According to r²SCAN, Al2AsSb (space group R3m) (remark: without LO-TO splitting) has a top optical phonon of 363 cm-1.
According to MACE-MPA-0 (machine-learned potential), Hf₂P (space group No. 189) has a volume of 17.9 Å³/atom.
At the PBEsol level, CdHgZnS₃ (space group No. 156) shows a bulk modulus of 65 GPa.
According to PBE, YSc₃GaN₅ (space group No. 8) (on the lattice of YSc3InN5) has a mean electron mass of 0.33 m_e.
At the PBE level, TiO2 (space group P6222) (+2% biaxial strain in the (10-10) plane) (remark: doubtful) shows a lowest optical phonon at the zone centre (negative if imaginary) of 50.93 cm⁻¹.
At the HSE06@PBE level, LaTaO4 (space group P-4m2) (on the lattice of LuTaO4) shows a calculated band gap of 3.28 eV.
At the PET-OMat-S (machine-learned potential) level, FeGa₁₃ (space group No. 12) (remark: without LO-TO splitting) shows a top optical phonon of 209 cm-1.
According to PBE, SrFeNC₂ (space group No. 123) (remark: doubtful) has a lattice constant c of 4.737 Å.
According to PBE, GaAlBi₂ (space group No. 115) (-2% uniaxial strain along [001]) has a mean transverse strain of 0.659 %.
According to r²SCAN+D3(BJ), Mg3H4Se5 (space group P-3m1) (at 6 GPa) has a calculated smallest direct gap of 2.625 eV.
At the HSE06 level, Cd₃ZnS₃Se (space group No. 6) (+2.25% uniaxial strain along [010]) shows a calculated smallest direct gap of 2.209 eV.
At the r²SCAN level, NbWSi₄ (space group No. 38) (+1.2% biaxial strain in the (010) plane) shows a density of states within about 0.2 eV of the Fermi level of 0.534 states/eV per atom and a mean in-plane stress, positive in tension of 4.002 GPa.
At the r²SCAN level, IrCo (space group No. 166) shows a density of states within about 0.4 eV of the Fermi level of 1.044 states/eV per atom and a largest spin moment on one atom of 1.876 μB.
At the HSE06@PBE level, LiInO2 (space group P4/nmm) (-1.5% biaxial strain in the (001) plane) shows a calculated band gap of 2.59 eV. In the lab, LiInO2 (I41/amd) shows an optical gap of 4.0 eV (from a Tauc plot, at an unstated temperature, by diffuse reflectance, on a powder).
At the PET-OMat-S (machine-learned potential) level, MoFe (space group No. 65) shows an energy of formation of 0.13 eV/atom.
At the SevenNet-0 (machine-learned potential) level, InGaSn₂O₆ (space group No. 146) shows a volume of 13.1 Å³/atom.